| formula | space group | system | lab value | theory | remark | result |
|---|---|---|---|---|---|---|
| Heusler MnPd₂Sb | - | - | a = 6.42 Å (L2_1 Heusler) | GGA-PBE | - | D_calc 9.545 g/cc; nearest-neighbor distance averaged over all atoms 2.802 Å; a-axis length 6.472 Å; ⟨d⟩ from the Pd site to its 8 NNs 2.802 Å |
| VTiSi2 | Cmmm | - | - | GGA-PBE | - | D_calc 4.661 g/cc; nearest-neighbor distance averaged over all atoms 2.522 Å; a-axis length 3.473 Å; b 4.263 Å; c-axis lattice parameter 7.459 Å; ⟨d⟩ from the V site to its 12 NNs 2.677 Å |
| BaSrF₄ | P4/mmm | - | - | GGA-PBE | - | D_calc 4.473 g/cc; nearest-neighbor distance averaged over all atoms 2.594 Å |
| NiO | Fm-3m | -2.4% biaxial strain parallel to (001) | unstrained NiO (Fm-3m): density = 6.67 g/cm³ (slightly nickel-deficient) | GGA-PBE | doubtful | D_calc 6.956 g/cc; nearest-neighbor distance averaged over all atoms 2.052 Å; shortest Ni–neighbor distance in the first coordination shell 2.052 Å; d_max from Ni to its first coordination shell 2.117 Å; relative change in the (001) interplanar spacing 0.738 % |
| Cs₂AgInCl₆ double perovskite | - | - | a = 10.47 Å (cubic double perovskite (elpasolite), 300 K, powder XRD) | r²SCAN | - | D_calc 4.004 g/cc; nearest-neighbor distance averaged over all atoms 2.793 Å; a-axis length 10.52 Å; ⟨d⟩ from the Cl site to its 2 NNs 2.629 Å |
| MgBe₂H₆ | C222 | - | - | GGA-PBEsol | - | D_calc 0.935 g/cc; nearest-neighbor distance averaged over all atoms 1.464 Å; a-axis length 4.276 Å; b 8.160 Å; c-axis lattice parameter 4.926 Å; ⟨d⟩ from the Mg site to its 4 NNs 1.851 Å |
| Lu₂S₂Se | P-3m1 | - | - | PBE+D3(BJ) | - | D_calc 5.428 g/cc; nearest-neighbor distance averaged over all atoms 2.550 Å; a-axis length 4.173 Å; c-axis lattice parameter 10.00 Å; ⟨d⟩ from the Lu site to its 4 NNs 2.567 Å |
| ThWB₄ | Cmmm | - | density = 11.25 g/cm³ (X-ray density, X-ray diffraction) | r²SCAN | - | D_calc 11.18 g/cc; nearest-neighbor distance averaged over all atoms 2.060 Å; a-axis length 7.510 Å; b 9.653 Å; c-axis lattice parameter 3.763 Å; ⟨d⟩ from the W site to its 11 NNs 2.445 Å |
| SnPb₂SeTe₂ | P3m1 | - | - | rev-vdW-DF2 | - | D_calc 7.500 g/cc; nearest-neighbor distance averaged over all atoms 3.143 Å; a-axis length 4.489 Å; c-axis lattice parameter 11.00 Å; Pb-site bond distance averaged over the first neighbor shell 3.194 Å |
| SiTeO4 | Cmmm | - | - | GGA-PBEsol | - | D_calc 5.551 g/cc; nearest-neighbor distance averaged over all atoms 1.866 Å; a-axis length 6.661 Å; b 6.687 Å; c-axis lattice parameter 2.951 Å; ⟨d⟩ from the Si site to its 6 NNs 1.835 Å |
| NbCo | P-6m2 | - | - | GGA-PBEsol | - | D_calc 9.105 g/cc; nearest-neighbor distance averaged over all atoms 2.634 Å; a-axis length 2.762 Å; c-axis lattice parameter 4.192 Å; ⟨d⟩ from the Nb site to its 6 NNs 2.634 Å |
| zinc-blende ZnS | - | - | density = 4.08 g/cm³ (cubic), a = 5.41 Å (cubic, 300 K) | GGA-PBEsol | - | D_calc 4.224 g/cc; nearest-neighbor distance averaged over all atoms 2.317 Å; a-axis length 5.351 Å; ⟨d⟩ from the S site to its 4 NNs 2.317 Å |
| Ba₂HfSi₂O₈ | P4bm | - | - | GGA-PBE | - | D_calc 5.178 g/cc; nearest-neighbor distance averaged over all atoms 1.836 Å; a-axis length 8.811 Å; c-axis lattice parameter 5.265 Å; Hf-site bond distance averaged over the first neighbor shell 1.875 Å |
| BiScO₃ | R3m | - | - | GGA-PBEsol | - | D_calc 6.936 g/cc; nearest-neighbor distance averaged over all atoms 2.048 Å; a-axis length 5.815 Å; c-axis lattice parameter 7.405 Å; ⟨d⟩ from the Sc site to its 6 NNs 2.109 Å |
| TaSi₄C₅ | Imm2 | - | - | GGA-PBE | - | D_calc 5.206 g/cc; nearest-neighbor distance averaged over all atoms 1.915 Å; a-axis length 3.132 Å; b 16.07 Å; c-axis lattice parameter 4.477 Å; ⟨d⟩ from the Ta site to its 4 NNs 2.108 Å |
| Cu₆GaSi | Pmm2 | - | - | GGA-PBEsol | - | D_calc 8.433 g/cc; nearest-neighbor distance averaged over all atoms 2.525 Å; a-axis length 4.123 Å; b 5.132 Å; c-axis lattice parameter 4.459 Å; ⟨d⟩ from the Si site to its 12 NNs 2.542 Å |
| ZnIn₂Se₄ | Fd-3m | - | ZnIn2Se4 (defect chalcopyrite, I-4): density = 5.44 g/cm³ | GGA-PBEsol | - | D_calc 5.919 g/cc; nearest-neighbor distance averaged over all atoms 2.556 Å; a-axis length 11.11 Å; ⟨d⟩ from the Se site to its 4 NNs 2.670 Å |
| GaAl₂P₃ | P3m1 | - | - | LDA | - | D_calc 3.011 g/cc; nearest-neighbor distance averaged over all atoms 2.345 Å; a-axis length 3.833 Å; c-axis lattice parameter 9.388 Å; ⟨d⟩ from the Ga site to its 4 NNs 2.344 Å |
| InGaSb2 | P3m1 | - | - | r²SCAN | - | D_calc 5.545 g/cc; nearest-neighbor distance averaged over all atoms 2.710 Å; a-axis length 4.472 Å; c-axis lattice parameter 7.401 Å; ⟨d⟩ from the Ga site to its 4 NNs 2.704 Å |
| Pt₂Ge | P6₃/mmc | - | - | GGA-PBEsol | - | D_calc 16.74 g/cc; nearest-neighbor distance averaged over all atoms 2.568 Å; a-axis length 4.202 Å; c-axis lattice parameter 6.003 Å; Pt-site bond distance averaged over the first neighbor shell 2.825 Å |
| Mn₂Hg₂S₃Se | R3m | - | - | GGA-PBE | not the ground state | D_calc 5.642 g/cc; nearest-neighbor distance averaged over all atoms 2.467 Å; a-axis length 4.163 Å; c-axis lattice parameter 40.38 Å; ⟨d⟩ from the Mn site to its 4 NNs 2.486 Å |
| AgNiSn₂ | P-3m1 | - | - | GGA-PBE | - | D_calc 8.244 g/cc; nearest-neighbor distance averaged over all atoms 2.662 Å; a-axis length 4.140 Å; c-axis lattice parameter 5.481 Å; ⟨d⟩ from the Ag site to its 8 NNs 2.856 Å |
| Hf2SiNb2N5 | Immm | - | - | GGA-PBEsol | - | D_calc 10.25 g/cc; nearest-neighbor distance averaged over all atoms 2.113 Å; a-axis length 2.965 Å; b 4.382 Å; c-axis lattice parameter 15.98 Å; ⟨d⟩ from the Si site to its 6 NNs 2.035 Å |
| HfVZr₂S₈ | C2/m | - | - | GGA-PBE | - | D_calc 4.148 g/cc; nearest-neighbor distance averaged over all atoms 2.473 Å; a-axis length 12.16 Å; b 7.393 Å; c-axis lattice parameter 7.088 Å; lattice parameter β (conventional cell) 122.9 ° |
| WC-type HfN | - | - | HfN (Fm-3m): density = 14 g/cm³ | GGA-PBE | - | D_calc 13.22 g/cc; nearest-neighbor distance averaged over all atoms 2.305 Å; a-axis length 3.098 Å; c-axis lattice parameter 2.908 Å; min. NN distance for Hf 2.305 Å |
| Ti₃Mo | Fm-3m | - | - | GGA-PBE | - | D_calc 6.012 g/cc; nearest-neighbor distance averaged over all atoms 2.780 Å; a-axis length 6.420 Å; ⟨d⟩ from the Ti site to its 8 NNs 2.780 Å |
| Ga3B3N5P | P-6m2 | - | - | rev-vdW-DF2 | - | D_calc 3.462 g/cc; nearest-neighbor distance averaged over all atoms 1.753 Å; a-axis length 3.036 Å; c-axis lattice parameter 20.59 Å; ⟨d⟩ from the Ga site to its 3 NNs 1.753 Å |
| Fe₂Au₃Ni₃ | Pmmm | - | - | GGA-PBEsol | - | D_calc 13.73 g/cc; nearest-neighbor distance averaged over all atoms 2.596 Å; a-axis length 3.734 Å; b 3.833 Å; c-axis lattice parameter 7.423 Å; ⟨d⟩ from the Au site to its 12 NNs 2.673 Å |
| HfVO4 | P-4m2 | - | - | GGA-PBEsol | - | D_calc 8.165 g/cc; a-axis length 3.442 Å; c-axis lattice parameter 5.037 Å; ⟨d⟩ from the V site to its 4 NNs 1.945 Å |
| Mg2SnGeO6 | R3 | - | - | GGA-PBE | - | D_calc 5.226 g/cc; nearest-neighbor distance averaged over all atoms 1.976 Å; a-axis length 5.180 Å; c-axis lattice parameter 13.79 Å; ⟨d⟩ from the Mg site to its 3 NNs 2.049 Å |
| Sc₂GaAlO₆ | Cm | - | - | r²SCAN | - | D_calc 4.259 g/cc; nearest-neighbor distance averaged over all atoms 1.897 Å; a-axis length 12.11 Å; b 3.159 Å; c-axis lattice parameter 5.784 Å; lattice parameter β (conventional cell) 95.08 ° |
| PtRh4Al5 | P4/m | - | - | GGA-PBEsol | - | D_calc 9.203 g/cc; nearest-neighbor distance averaged over all atoms 2.585 Å; a-axis length 6.506 Å; c-axis lattice parameter 3.162 Å; ⟨d⟩ from the Pt site to its 8 NNs 2.629 Å |